Computed values

crystal & symmetry & case & expt. & functional & result \\
\hline
BiLa & P4/mmm & external pressure of 6 GPa & - & WC & density of states within about 0.2 eV of the Fermi level 0.475 states/eV per atom \\
CdSiO3 & R-3c & - & CdSiO3 (P21/c): band gap = 5.1 eV (powder, 10 K, synchrotron UV-VUV luminescence excitation edge) & DFT-HSE06 & calculated band gap 4.4 eV \\
CuBaSeF & P4/nmm & in the unit cell of SrCuSeF & CuBaSeF (P4/nmm): band gap = 3.0 eV (298 K, bulk sample, undoped) & DFT-r2SCAN & calculated band gap 1.7 eV \\
PbBa2S3 & P-3m1 & - & - & DFT-r2SCAN & bulk modulus 49 GPa \\
TlCs4Sb3 & Pmm2 & - & - & DFT-PBEsol & formation energy -0.4 eV per atom \\
C10H5Cl2NO2 & P-1 & external pressure of 3 GPa & - & HSE06+D3 & calculated band gap 3.6 eV \\
Cu3Na3P2Se2S6 & P1 & - & - & DFT-PBEsol & volume 21 Å³ per atom \\
Ir2Co3Si5 & C2/m & uniaxially strained by +1.6% along [100] & - & DFT-r2SCAN & volume 12 Å³ per atom \\
PdPt2La3Mg3 & P-62m & - & - & vdW-DF2 & density of states within about 0.2 eV of the Fermi level 0.747 states/eV per atom \\
Sc2ZrPd & P4/mmm & - & - & vdW-DF-cx & volume 20 Å³ per atom \\
Fe2YLaCSi2 & Cm & - & - & DFT-PBEsol & volume 16 Å³ per atom \\
Al5NiNbTa & Pmm2 & - & - & DFT-r2SCAN & elastic Debye temperature 491.0 K \\